{"formula": "LiAgCuTaTe4", "sg": "P222", "xc": "evGW@r2SCAN", "theoretical band gap [eV]": 2.13}
{"formula": "(101)-oriented tetragonal Zr₅AgIn₄ surface", "sg": "P4/mmm", "case": "9.2 Å slab", "xc": "optB88-vdW", "remark": "doubtful: it includes the strain energy of another functional's geometry", "surface energy [J m-2]": 1.69}
{"formula": "Sr4GaBi", "sg": "C2/c", "case": "Ge substituting for Bi, 1 in 4", "xc": "DFT (r2SCAN)", "unit-cell parameter a [Å]": 10.41, "b [Å]": 14.90, "c [Å]": 7.282, "average distance from the impurity site to the 8 nearest atoms [Å]": 3.392, "atomic volume change ΔΩ/Ω_0 [%]": -1.477}
{"formula": "Zr2TiS6", "case": "neutral S vacancy (next to 1 Ti and 2 Zr) in a sheet, 27-atom cell", "xc": "HISS", "remark": "doubtful", "theoretical widest DOS gap near the Fermi level E_F [eV]": 1.235, "theoretical E_LUMO − E_HOMO [eV]": 1.235}
{"formula": "trigonal Sr₃TaTi₂O₉", "sg": "P-3m1", "case": "neutral vacancy on the strontium sublattice (site 2 of 2), 30-site supercell, all Δμ = 0 relative to the elemental phases", "xc": "hybrid DFT (HSE06)", "remark": "doubtful: it includes the strain energy of another functional's geometry", "defect formation enthalpy ΔH_f [eV]": 2.85}
{"formula": "tetragonal MgScZr₂", "sg": "P4mm", "xc": "hybrid DFT (HSE06)", "remark": "doubtful: it includes the strain energy of another functional's geometry", "enthalpy of formation [eV per atom]": 0.00}
{"formula": "(110)-oriented cubic Li₂PtAl surface", "sg": "F-43m", "case": "6.4 Å slab", "xc": "DFT (r2SCAN)", "surface energy [J m-2]": 1.13}
{"formula": "trigonal RuNi", "sg": "P3m1", "xc": "HISS", "DOS near E_F (about ±0.2 eV) [states/eV per atom]": 0.582}
{"formula": "orthorhombic KAgF₂", "sg": "Pmma", "xc": "DFT (r2SCAN)", "density ρ [g/cm3]": 4.714, "mean nearest-neighbor separation [Å]": 2.525, "mean bond length at the Ag site for 6-fold coordination [Å]": 2.542, "mean bond length at the K site for 6-fold coordination [Å]": 2.541}
{"formula": "SnSiGe2C4", "sg": "I212121", "xc": "DFT (LDA)", "remark": "doubtful: it includes the strain energy of another functional's geometry", "ΔE_mix vs. P-4m2 SiGeC₂ and P-4m2 SnGeC₂ [meV per atom]": 2.511}
{"formula": "Pb2SSe", "sg": "P4/nmm", "case": "(001) surface, 12.3 Å film", "xc": "HSE03", "ionization energy [eV]": 4.63}
{"formula": "FePb", "sg": "P6/mmm", "xc": "PET-OMat-S (machine-learned potential)", "enthalpy of formation [eV per atom]": 0.35}
{"formula": "Gd2O2Te", "sg": "I4/mmm", "xc": "hybrid DFT (HSE06)", "net magnetic moment μ [μB/atom]": 2.80}
{"formula": "tetragonal ScPd₇Ga₂", "sg": "I4/mmm", "xc": "vdW-DF", "theoretical band gap [eV]": 0.00}
{"formula": "(001)-oriented monoclinic Fe₂IrRh₆ surface", "sg": "C2/m", "case": "12.9 Å slab", "xc": "DFT (LDA)", "electron work function [eV]": 5.17}
{"formula": "Sc2Pd2Ge3", "sg": "P21/m", "case": "neutral H interstitial, 28-atom cell, from the pure elements", "xc": "DFT (PBEsol)", "defect formation enthalpy ΔH_f [eV]": 0.23}
{"formula": "YBO2Se", "sg": "Cmc21", "case": "S substituting for O (next to 2 B), 1 in 12", "xc": "hybrid DFT (HSE06)", "theoretical widest DOS gap near the Fermi level E_F [eV]": 3.311, "theoretical E_LUMO − E_HOMO [eV]": 3.311, "measured": "undoped YBO2Se (Cmc21): band gap = 3.45 eV (optical)"}
{"formula": "CaMgTi2O6", "sg": "R3", "case": "neutral O vacancy (4-fold site), 40-atom cell, from the pure elements", "xc": "SCAN", "remark": "doubtful: it includes the strain energy of another functional's geometry", "defect formation enthalpy ΔH_f [eV]": 6.17}
{"formula": "RbTlTaSBr5", "sg": "Imm2", "xc": "hybrid DFT (HSE06)", "theoretical band gap [eV]": 2.69}
{"formula": "(100)-oriented tetragonal NbNiSi surface", "sg": "P4/nmm", "case": "7.1 Å slab", "xc": "r2SCAN+rVV10", "DOS near E_F (about ±0.2 eV) [states/eV per atom]": 0.903}
{"formula": "HfTi2SiC4", "sg": "P3m1", "case": "(11-20) surface, 8.4 Å film", "xc": "HISS", "remark": "doubtful: it includes the strain energy of another functional's geometry", "surface energy [J m-2]": 1.95}
{"formula": "Cr3NAs", "sg": "I4/mcm", "xc": "DFT (LDA)", "net magnetic moment μ [μB/atom]": 0.00}
{"formula": "rhombohedral UCaO₄", "case": "neutral vacancy on the calcium sublattice, 24-site supercell, all Δμ = 0 relative to the elemental phases", "xc": "hybrid DFT (HSE06)", "remark": "doubtful: it includes the strain energy of another functional's geometry", "defect formation enthalpy ΔH_f [eV]": 10.95}
{"formula": "trigonal Zn₂SeTe", "sg": "P3m1", "case": "substitutional bromine impurity at the tellurium site (site 4 of 4), 1 of 12 replaced", "xc": "r2SCAN+D3(BJ)-ATM", "remark": "doubtful: it includes the strain energy of another functional's geometry", "energy of substitution [eV]": 0.89}